NaCaLuF6 (P3, #143)
functional: DFT-HSE06
computed band gap: 9.7 eV

LiMn2Zn2P3 (Cm)
functional: r2SCAN+rVV10
computed band gap: 0.9 eV

vanadium dioxide fluoride (Cmcm, #63)
functional: DFT-r2SCAN
computed band gap: 1.7 eV

ThCN (C2/m, #12)
functional: DFT-HSE06
computed band gap: 2.5 eV

Sr4BiNTe (I4mm)
functional: DFT-HSE06
computed band gap: 1.3 eV

TlBiFeO3Br (P4/nmm, #129)
functional: r2SCAN+U+rVV10
computed band gap: 1.6 eV

TmAgTe2 (P-421m)
functional: HSEsol
remark: 4f levels left out
computed band gap: 1.4 eV

Cu2CoSiS4 (I-42m, #121)
functional: DFT-HSE06
computed band gap: 2.0 eV

Cs2InSbCl6 (Fm-3m, #225)
functional: HSEsol
computed band gap: 0.9 eV

antiperovskite Mn3ZnC (Pm-3m, #221)
functional: DFT-PBE
computed band gap: 0.0 eV

RbFeSi2O6 (P1)
functional: r2SCAN+U
computed band gap: 3.6 eV

CaMnF4 (I4_1/amd, #141)
functional: DFT-HSE06
computed band gap: 6.3 eV

LiCuCdBr4 (I-4, #82)
functional: DFT-PBE
computed band gap: 1.3 eV

RuSi4P4 (P1)
functional: DFT-HSE06
computed band gap: 2.2 eV
measured: optical gap = 1.9 eV (at an unstated temperature, by diffuse reflectance)

lithium aluminum diselenide (I-42d, #122)
functional: DD-r2SCANH with spin-orbit coupling
computed band gap: 4.7 eV
measured: LiAlSe2 (Pna21): band gap = 3.6 eV (powder, optical band gap)

Cs2CuSbBr6 (R3m, #160)
functional: HSEsol
computed band gap: 2.6 eV

Na3Mn2AuO6 (C2/m, #12)
functional: r2SCAN+U+rVV10
computed band gap: 2.1 eV

CsSrCuC4 (Cm, #8)
functional: DFT-HSE06
computed band gap: 3.6 eV

Mo2I3Cl3 (Cc, #9)
functional: DFT-r2SCAN
computed band gap: 1.9 eV

GaSe5SCl3 (Cm, #8)
functional: rev-vdW-DF2
computed band gap: 1.6 eV

hexagonal dipraseodymium trioxide
functional: DFT-HSE06
remark: 4f levels left out
computed band gap: 5.2 eV
measured: band gap = 3.9 eV (single crystal, optical absorption edge)

Mg2TeSe (Cmmm, #65)
functional: HSE06+D3
computed band gap: 3.4 eV

rubidium niobate (P4mm, #99)
functional: DFT-HSE06
computed band gap: 3.1 eV

SrAuAs (P6_3/mmc, #194)
functional: HSEsol
computed band gap: 0.0 eV